Rb3KCsF5 (Cm, no. 8) by PET-MAD-S 1.6+D3(BJ) (machine-learned potential) → bulk modulus 32 GPa
PdRuTi4 (P4/mmm, no. 123) by hybrid DFT (HSE06) → bulk modulus 169 GPa
GaIn3As3Sb (Pm, no. 6) by PET-MAD-S 1.6 (machine-learned potential) → bulk modulus 53 GPa
GaAg2CaGe (I4mm, no. 107) by hybrid DFT (HSE06) → bulk modulus 65 GPa
Zn3HgSeTe3 (Pmm2, no. 25) by DFT (PBEsol) → bulk modulus 50 GPa
Bi2In5YO14 (C2/m, no. 12) by SevenNet-0 (machine-learned potential) → bulk modulus 148 GPa
beryllium telluride (BeTe) (Cmc21, no. 36) by PET-OMAD-S (machine-learned potential) → bulk modulus 59 GPa [experimental value: BeTe (zinc blende (B3), F-43m): bulk modulus = 66.8 GPa (powder, 300 K)]
La2Ni2AlSi (P4mm) by DFT (PBEsol) → bulk modulus 64 GPa